Simulation summary

According to r2SCAN+rVV10, Cu1 Li8 N3 (P6/mmm, No. 191) has a mass density of 2.10 g cm⁻³, an energy above the lowest-energy combination of other phases of 28 meV/atom and a cohesive energy Ec of 3.04 eV atom⁻¹.
According to r²SCAN, yttrium(III) fluoride (P63/m, No. 176) has an E_f of -4.47 eV atom⁻¹. When YF3 (Pnma) is measured, the formation enthalpy is -1718.8 kJ/mol (298 K).
At the r²SCAN level, PbV2O6 (P-3) shows an E_f of -2.30 eV atom⁻¹. Experimentally, PbV2O6 (Pnma) has a formation enthalpy of -1842 kJ/mol (room-temperature solution calorimetry).
According to r2SCAN, of the electrons alone, at long wavelengths, Ba1 Pb3 S4 (R-3m, No. 166) has a RI of 3.036 and a birefringence magnitude of 0.237.
According to GGA-PBEsol, lithium magnesium germanate (C2/m, No. 12) (remark: without LO-TO splitting) has a highest phonon wavenumber at q = 0 (without LO–TO splitting) of 680 cm⁻¹.
According to r2SCAN+D4, bromine mononitrate (P21/m, No. 11) has an E_f of -0.05 eV atom⁻¹.
According to r²SCAN, Cr1 Ge1 S4 Tl1 (Pm, No. 6) has an E_f of -0.64 eV atom⁻¹.
According to r²SCAN, In2GaAlO6 (Cm) has a mass density of 5.81 g cm⁻³ and a cohesive energy Ec of 5.08 eV atom⁻¹.
At the G0W0 with spin-orbit coupling level, Na2NbSbO6 (P21/c) shows a theoretical energy band gap of 4.82 eV.
According to r²SCAN, Ba3 Hf1 O9 Sb2 (Cm, No. 8) (NM calculation) has a mass density of 7.17 g cm⁻³ and a cohesive energy Ec of 5.55 eV atom⁻¹.
At the a calculation of effective masses (r2SCAN on HSE06's structure, without spin-orbit coupling) level, SrCdSn2O6 (R3) shows an average hole effective mass of 3.85 m_e, an electron density-of-states effective mass of 0.27 m_e, a minimum directional electron effective mass of 0.27 m_e, a largest principal value of the conduction-band effective mass tensor of 0.29 m_e, a CB to CB+1 separation ΔE at the CBM k-point of 4.46 eV and a hole DOS mass of 8.50 m_e.
At the HSE06+D3 level, P2 Si1 Sr1 (I4/mcm, No. 140) shows a theoretical energy band gap of 1.18 eV.
According to r2SCAN+rVV10, Se4 Sr1 Y2 (P2/m, No. 10) has a Fröhlich electron–LO-phonon coupling constant α for the conduction band of 1.62, an Eb of the large electron polaron of 45.9 meV, a hole Fröhlich coupling constant α of 1.96, a Fröhlich polaron binding energy for holes of 55.3 meV, a ⟨ħω_LO⟩ of 28 meV and an ε_static (polaron model input) of 12.6.
At the r²SCAN level, Zn(SeCN)2 (P41212) shows a magnetic moment per atom of 0.00 μB per atom.
At the r²SCAN level, Cl6 Co1 Cs2 Rb1 (Fm-3m, No. 225) shows a clamped-ion permittivity ε∞ computed with the r2SCAN functional of 3.01.
According to r2SCAN, for the best-conducting or the mean polarisation, Ca2CuZn (Amm2) has a first plasmon energy Ep (best-conducting or mean polarisation) of 10.57 eV.
According to r²SCAN, Sr(OH)F (Pmn21) has a mass density of 3.53 g cm⁻³ and an energy above the lowest-energy combination of other phases of 31 meV/atom.
At the r2SCAN, from the elastic constants level, B2 C2 Mg1 (Pbcn, No. 60) shows a polycrystalline longitudinal sound velocity of 11.29 km s⁻¹, a transverse elastic wave velocity vt of the polycrystalline material of 6.73 km s⁻¹ and a θD from the elastic constants Cij of 914 K.
According to vdW-DF3-opt2, PbGe4S5 (P3m1) has an E_f of -0.33 eV atom⁻¹.
According to GGA-PBEsol, palladium ditelluride (Pa-3, No. 205) has a cell volume per atom of 23.7 A^3/atom. In experiments on PdTe2 (P-3m1), the volume is 23.90 Å³/atom (113 K, diffraction).
According to r2SCAN+rVV10, Br2 Ge2 Se1 (Pmn21, No. 31) has an E_f of -0.37 eV atom⁻¹.
According to r²SCAN, RbHTe (P63mc) has an E_f of -0.62 eV atom⁻¹.
At the r²SCAN level, H1 I2 La1 (P63/mmc, No. 194) shows a high-frequency dielectric constant of 4.77.
According to r²SCAN, Li1 O2 Sb1 (C2/c, No. 15) has a mass density of 4.75 g cm⁻³, an energy above the lowest-energy combination of other phases of 65 meV/atom and a cohesive energy Ec of 4.14 eV atom⁻¹.